bcc lithium metal, initial structure: I-43d by PBE+D3(BJ) => bulk modulus B 16 GPa; vs measured: bulk modulus = 12.13 GPa (cubic, 298 K)
WMo in Cmme, -1.6% biaxial strain in the (001) plane by SevenNet-0 (machine-learned potential) => frequency of the lowest Γ-point optical mode (negative values denote imaginary frequencies) 59.32 cm^-1
PdNi2 in Immm by rSCAN => magnetic moment per atom 0.63 μB per atom
InGaTe3 in P6_3/mmc by PET-OMAD-S (machine-learned potential) => formation energy -0.08 eV/atom
MnCdPI in P3m1 by PBE => density 5.688 g/cm³, mean nearest-neighbor separation 2.679 Å, lattice constant a 3.907 Å, c-axis length 7.183 Å, average distance from the Cd site to its 4 nearest neighbors 2.857 Å
GaAl2BP4 in Pm, (001) in-plane biaxial strain of +1% by GFN1-xTB (tight binding) => average volume per atom 19.4 Å3/atom
Sr3SbCl3 in Pm-3m by PBE => calculated band-gap energy 1.59 eV
CaHoPd2 in Fm-3m, (001) in-plane biaxial strain of +1.5% by PBEsol (remark: not the ground state; doubtful) => density of states at the Fermi level 2.424 states/eV per atom
La4Co2Sn5 in C2/m by PBE => magnetic moment per atom 0.00 μB per atom
cesium titanium trichloride (CsTiCl3) in P6_3/mmc, (0001) in-plane biaxial strain of -1% by PBE (remark: doubtful: the k-mesh, or the interpolation on it, may be too coarse) => magnetic moment per atom 0.23 μB per atom
In5P2Sb3 in R3m by PBE => average volume per atom 32.3 Å3/atom
PbSnSSe in Pmm2 by PBE => frequency of the lowest Γ-point optical mode (negative values denote imaginary frequencies) 19.61 cm^-1
roquesite (copper indium sulfide), -3% biaxial (100) strain at constant perpendicular cell length by PBE => strain energy per atom 19.10 meV atom⁻¹, average in-plane normal stress (+ tensile, − compressive) -4.830 GPa
Al5B2P7 in R3m by r2SCAN => average electron effective mass 0.37 m_e
Ru4Ge3Si in R3, (11-20) in-plane biaxial strain of -2% by HSE06 (remark: doubtful: the step to a band edge, which was taken from another method's bands, may not hold here) => calculated minimum vertical band gap 0.543 eV
Pb2BiVO6 in P4/mmm, at 12 GPa by r2SCAN (remark: not the ground state) => magnetic moment per atom 0.12 μB per atom
lutetium pyrosilicate (Lu2Si2O7) in C2/m, in the Sc2Si2O7 lattice by PBE (remark: without LO-TO splitting) => ω_max(Γ) 1138 cm^-1
bismuth telluride (Bi2Te3) in R-3m, at 4.5 GPa by SevenNet-0+D3(BJ) (machine-learned potential) => stiffness matrix element C44 31.95 GPa; vs measured: Bi2Te3 (R-3m): C44 = 27.4 GPa (at room temperature, on a single crystal)
SnSi7 in R3 by LDA => average volume per atom 19.1 Å3/atom
ZnZrI6 in R3, [11-20]–[1-100] shear strain: +3% by HSE06@PBE => calculated band-gap energy 2.41 eV
LaCo3B4O12 in R32 by LDA (remark: doubtful: it includes the strain energy of another functional's geometry) => formation energy -2.24 eV/atom
ZrHfN2 in R-3m by LDA => average volume per atom 11.4 Å3/atom
Rb3Cl2Br in P-3m1 by PBEsol => average electron effective mass 0.36 m_e
Hg2SnSe2Te in Imm2, on the lattice of Pb2SnSe2Te by PBEsol => calculated band-gap energy 0.00 eV